HSE06 predicts that PbBiAuS3 [R3m] has a calculated E_gap of 1.29 eV.
HSE06 gives Pb4Hf3TiO12 [Pc, No. 7] a calculated E_gap of 3.94 eV.
r²SCAN+rVV10 predicts that Al4GeSiTe2 [P3m1, No. 156] has a calculated E_gap of 0.22 eV.
r²SCAN+rVV10 predicts that WB2S4 [P3m1, No. 156] has a calculated E_gap of 1.58 eV.
r2SCAN gives Ra4ThHg5 [P4/mmm, No. 123] a calculated E_gap of 0.00 eV.
HSEsol predicts that CdI [R-3m] has a calculated E_gap of 2.49 eV.
r2SCAN predicts that WMoN [P4/nmm, No. 129] has a calculated E_gap of 0.00 eV.
r2SCAN predicts that Au4Al3 [Im-3m] has a calculated E_gap of 0.00 eV.
HSE06 gives Cs2HgZnP2 [C2/m, No. 12] a calculated E_gap of 1.22 eV.
HSE06 gives Cd2B2O5 [P-1] a calculated E_gap of 4.32 eV.
HSE06 gives In2Al3Sb5 [I-4m2] a calculated E_gap of 1.43 eV.
HSE06 predicts that Re2IrGaGe4 [P-4n2, No. 118] has a calculated E_gap of 1.08 eV.
HSE06 gives SiS2 [P4/nmm] a calculated E_gap of 4.05 eV.
SCAN gives KBa3Ti4H4O8 [P4/mmm, No. 123] a calculated E_gap of 0.00 eV.
DD-RSH-CAM with spin-orbit coupling gives beta-selenium(IV) oxide a calculated E_gap of 6.62 eV.
r2SCAN gives Lu2Y [P6/mmm] a calculated E_gap of 0.00 eV.
r²SCAN+U predicts that CaCuPt2O6 [C2/m, No. 12] has a calculated E_gap of 0.96 eV.
HSE06 predicts that Cs2KCuSiTe4 [P212121, No. 19] (spin-paired calculation) has a calculated E_gap of 2.19 eV.
r2SCAN predicts that 2H-CuScO2 [P63/mmc] has a calculated E_gap of 2.57 eV. When CuScO2 (3-layer polytype, R-3m) is measured, the optical gap is 3.88 eV (powder, UV-vis absorption spectra).
HSE06 gives dittmarite-type KMgPO4·H2O a calculated E_gap of 6.96 eV.
HSE06 predicts that Ca3Hf2Ge2Mo3O20 [C2/c, No. 15] has a calculated E_gap of 4.60 eV.
HSE06 predicts that TlNbO2Br2 [Amm2, No. 38] has a calculated E_gap of 3.02 eV.
PBEsol gives Ca4ZrIr [P4/nmm, No. 129] a calculated E_gap of 0.00 eV.
HSE06 predicts that Tl2GeTe5 [I4/mcm, No. 140] (remark: without spin-orbit coupling) has a calculated E_gap of 0.13 eV. Experimentally, Tl2GeTe5 (P4/mbm) has a band gap of 0.17 eV (Seebeck curve shape).